crystal & space group & system & functional & remark & result & experiment \\
\hline
KGeP & R3m & - & PET-OMAD-S (machine-learned potential) & - & softest optical mode frequency at q = 0 (negative if unstable) 96.79 cm^-1 & - \\
BaP2 & I41/amd & - & PET-MAD-S 1.6 (machine-learned potential) & - & softest optical mode frequency at q = 0 (negative if unstable) 65.15 cm^-1 & - \\
MgCdZnSe$_3$ & R3m & with the lattice vectors of MgCdZnS$_3$ & HSE06 & - & theoretical minimum direct energy gap 2.551 eV & - \\
HfCu4Al3 & P4/mmm & on the lattice of HfIr4Al3 & MS-B86bl & - & electronic density of states near the Fermi level (within about 0.2 eV) 0.301 states/eV per atom & - \\
KCaIrH$_6$ & F$\bar{4}$3m & - & MACE-MPA-0 (machine-learned potential) & - & formation energy from the elements -0.56 eV per atom & - \\
CaIrCuSi2 & I-4m2 & - & SOGGA11 & - & V/N 17.3 Å^3/atom & - \\
Bi$_2$ScAlO$_6$ & R3 & -0.75% isotropic strain within the (0001) plane & PBEsol & - & elastic strain energy 1.459 meV atom⁻¹; average in-plane stress (σ$_{xx}$ + σ$_{yy}$)/2 (tensile > 0) -2.570 GPa & - \\
Hf$_2$Cr$_3$Mn & R$\bar{3}$m & +2.4% [11$\bar{2}$0] uniaxial strain & r2SCAN+rVV10 & - & theoretical band gap 0.00 eV & - \\
SnVAsO$_6$ & P312 & - & BLYP & not the ground state & electronic density of states near the Fermi level (within about 0.2 eV) 0.403 states/eV per atom; spin polarization near the Fermi level 93.03 %; max. atomic spin moment m$_s$ 1.315 μB & - \\
Sr2ZnCd3Al2Si2 & C2 & - & PET-OMAD-S (machine-learned potential) & - & formation energy from the elements -0.28 eV per atom & - \\
SrNiGe$_3$ & Fmm2 & - & PBEsol & - & theoretical band gap 0.00 eV & - \\
Hf$_2$ZrSSe$_5$ & Cm & -2% isotropic strain within the (001) plane & LDA & doubtful: the gap is so narrow that the bands may be crossed or inverted & theoretical minimum direct energy gap 1.082 eV & - \\
RbK2Br3 & P-3m1 & - & HSE06 & - & formation energy from the elements -1.93 eV per atom & - \\
silicon monophosphide & R$\bar{3}$m & external pressure of 1.5 GPa & revPBE0 & - & theoretical minimum direct energy gap 3.319 eV & SiP (Cmc21) at ambient pressure: band gap 1.71 eV \\
V2MoCr & Fm-3m & +0.75% uniaxial strain along [110] & HSE06 & - & electronic density of states near the Fermi level (within about 0.2 eV) 0.650 states/eV per atom; ⟨v$_F$⟩ 6.299 10⁵ m/s & - \\
Cr2S3Se & P3m1 & at 4 GPa & rVV10 & - & V/N 16.3 Å^3/atom & - \\
Mg$_2$AgGaTe$_4$ & I$\bar{4}$2m & - & r2SCAN+SOC & - & formation energy from the elements -0.68 eV per atom & - \\
stannite-type Cu$_2$HgGeS$_4$ & - & (110) biaxial strain, ε$_∥$ = +1%, ε$_⊥$ = 0 & r2SCAN & - & theoretical band gap 0.26 eV & unstrained Cu2HgGeS4 (high-temperature orthorhombic, Pmn21): band gap 1.6 eV \\
LiYS$_2$ & P3m1 & - & PBEsol & - & bulk elastic modulus 48 GPa & - \\
MnRh$_2$Al$_3$ & P4/mmm & +1.5% isotropic strain within the (001) plane & revTPSS & - & magnetic moment 0.38 Bohr magnetons per atom & - \\
Ti$_4$V$_4$C$_3$N & I4mm & - & HSE06 & - & electronic density of states near the Fermi level (within about 0.4 eV) 0.437 states/eV per atom & - \\
ZrIr$_2$Zn & P4/mmm & -0.75% isotropic strain within the (110) plane & HSE12s & - & V/N 15.2 Å^3/atom & - \\
NaCa$_3$Zn$_2$ & P4mm & - & PBEsol+U+SOC & - & electronic density of states near the Fermi level (within about 0.2 eV) 0.726 states/eV per atom & - \\
HP3-silicon(IV) sulfide & - & +0.5% [100] uniaxial strain & PET-OMat-S (machine-learned potential) & without LO-TO splitting & top zone-centre optical mode 528 cm^-1 & unstrained SiS2 (bulk chain structure of edge-sharing tetrahedra, Ibam): highest zone-centre phonon 630 cm⁻¹ (Raman) \\